[hybrid DFT (HSE06)] Cs3PtO4 [I4/mmm], (100) surface, 10.1 Å film (remark: doubtful: the cells may be in different spin or electronic states, so their differences needn't come from the stated change): DOS near E_F (about ±0.2 eV) = 0.603 states/eV per atom
[DFT (PBEsol)] La3Ti4O12 [Amm2], neutral La vacancy (site 3 of 3), 38-atom cell, from the pure elements: formation enthalpy = 6.44 eV
[r²SCAN+rVV10] manganese ditelluride (MnTe2) [P-3m1, No. 164]: elastic modulus C12 = 23.43 GPa, elastic modulus C13 = 25.71 GPa, elastic modulus C33 = 36.34 GPa, elastic modulus C44 = 9.46 GPa, highest spin magnetic moment among all atomic sites = 3.757 μB, local orbital moment on the most magnetic species = 0.061 μB; vs experiment: MnTe2 (cubic, Pa-3): ordered moment 5 μB (for Mn, 4.2 K)
[SevenNet-l3i5 (machine-learned potential)] lithium uranium nitride LiUN2 [I41/amd, No. 141]: V/N = 13.2 Å³/atom; vs experiment: volume 13.31 Å³/atom (diffraction)
[v2-sregTM] Pb2CuO2F2 [Fmmm]: DOS near E_F (about ±0.4 eV) = 0.277 states/eV per atom
[DFT (PBEsol)] Ir2Rh3NiPt [P-1]: DOS near E_F (about ±0.4 eV) = 1.341 states/eV per atom, mixing energy relative to Ir2Rh3Pt2 and Ir2Rh3Ni2 in the C2/m structure = 0.081 meV per atom
[DFT (r2SCAN)] calcium cobalt ruthenium phosphide CaCoRuP2 [F222, No. 22]: DOS near E_F (about ±0.4 eV) = 0.411 states/eV per atom
[hybrid DFT (HSE06)] tetragonal plumbous oxide, Ta_Pb, on 1 of 16 sublattice sites: theoretical maximum bandgap in the neighbourhood of the Fermi energy = 1.268 eV, theoretical HOMO-LUMO energy gap ΔE_HL = 0.000 eV; vs experiment: undoped PbO (α-PbO litharge, tetragonal, P4/nmm): band gap 1.92 eV
[DFT (r2SCAN)] lunar caustic (AgNO3) [P21212, No. 18], (001) facet, 20.4 Å thick: conduction band minimum below the vacuum level = 4.25 eV
[mTASK] MgAl2GeN4 [Amm2, No. 38]: theoretical VBM–CBM gap = 2.01 eV
[r²SCAN+D3(BJ)] NaAlP2Se6 [C2, No. 5]: theoretical VBM–CBM gap = 2.38 eV
[DFT (r2SCAN)] indium manganese gallium fluoride InMnGaF6 [P312, No. 149], (11-20) facet, 5.4 Å thick: specific surface energy = 0.24 J m⁻²
[DFT (r2SCAN)] intermetallic HfTiTa2Cr2 [C2/m, No. 12]: density ρ = 11.87 g/cm^3, ⟨d_NN⟩ = 2.659 Å, Ti–neighbour distance averaged over the 12 closest atoms = 2.802 Å, Hf–neighbour distance averaged over the 12 closest atoms = 2.805 Å
[DFT (r2SCAN)] AlB3N4 [P-43m, No. 215], V_Al^{×}, supercell size: 64 atoms, reference: pure elements: formation enthalpy = 6.49 eV
[hybrid DFT (HSE06)] Pb3Sn2SeTe4 [Imm2], (010) surface, 12.6 Å film: theoretical VBM–CBM gap = 1.12 eV
[HSEsol] intermetallic ZrPd6Zn [P4/mmm, No. 123], Pd_Zn^{×}, simulation box of 32 atoms: DOS near E_F (about ±0.4 eV) = 0.417 states/eV per atom
[hybrid DFT (HSE06)] In5P4Sb, (010)-oriented film, approximately 11 Å thick, {110} in cubic notation: conduction band minimum below the vacuum level = 3.99 eV
[DFT (PBEsol)] K2MoO3S [P-1, No. 2], P_S, on 1 of 4 sublattice sites (remark: doubtful: it relaxed to a cell whose proportions differ from the given one's by over 8%): ΔE_sub = 2.87 eV
[DFT (r2SCAN)] HfTi2Si2 [P4/mbm], (100) surface, 10.3 Å film: ⟨d_NN⟩ = 2.540 Å, extent of the slab's atomic coordinates along the surface normal = 8.944 Å, minimum nearest-neighbour distance = 2.385 Å
[BEEF-vdW] molybdenum indium gallium oxide Mo2InGaO8 [Imm2, No. 44]: theoretical VBM–CBM gap = 0.00 eV
[PBEsol+D3] lithium strontium arsenide LiSrAs [Pnma, No. 62], (010) facet, 11.2 Å thick (remark: doubtful: it includes the strain energy of another functional's geometry): specific surface energy = 1.04 J m⁻²
[hybrid DFT (HSE06)] CsKCd2SbAs [P1]: density ρ = 4.953 g/cm^3, ⟨d_NN⟩ = 3.092 Å, cell length a = 9.507 Å, unit cell dimension b = 9.508 Å, c-axis length = 10.00 Å, K–neighbour distance averaged over the 8 closest atoms = 3.570 Å
[MACE-MPA-0 (machine-learned potential)] yttrium cobalt silicide YCo2Si2 [I4/mmm, No. 139], (100) facet, 5.7 Å thick: specific surface energy = 1.99 J m⁻²
[hybrid DFT (HSE06)] yttrium scandium rhodium silicide Y3Sc3RhSi2 [P-62m, No. 189]: theoretical VBM–CBM gap = 0.00 eV
[HISS] Pt2GeSi [Pmc21], (100) surface, 9.1 Å film: electron work function = 4.98 eV
[DFT-LDA] In2GaAl3As6 [P1], Si substituting for Ga, 1 in 4 (remark: doubtful: it includes the strain energy of another functional's geometry): ΔE_sub = 1.22 eV
[MACE-MPA-0 (machine-learned potential)] In3Ga4P2As5 [Cm, No. 8]: formation energy per atom = -0.30 eV per atom
[DFT (r2SCAN)] intermetallic CaMg2Cu2 [C2/m, No. 12], B_i^{×}, supercell size: 45 atoms, reference: pure elements: formation enthalpy = 1.32 eV
[HSE03] intermetallic Sr2Ni3 [P-3m1, No. 164]: DOS near E_F (about ±0.2 eV) = 0.588 states/eV per atom
[PET-OMat-S (machine-learned potential)] Hf3Ir2CuAl3 [P-62m]: G_VRH = 73.26 GPa, VRH Young's modulus = 189.1 GPa, elastic modulus C11 = 247.3 GPa, elastic modulus C12 = 96.37 GPa, elastic modulus C13 = 125.3 GPa, elastic modulus C33 = 173.8 GPa
[DFT (PBEsol)] Zr3O [R-3c], Na substituting for Zr, 1 in 24: ΔE_sub = 2.31 eV
[r²SCAN+rVV10] wurtzite-stannite CZSiS, Cr_Zn, on 1 of 4 sublattice sites: total spin magnetic moment of the cell = 4 μB, highest spin magnetic moment among all atomic sites = 3.463 μB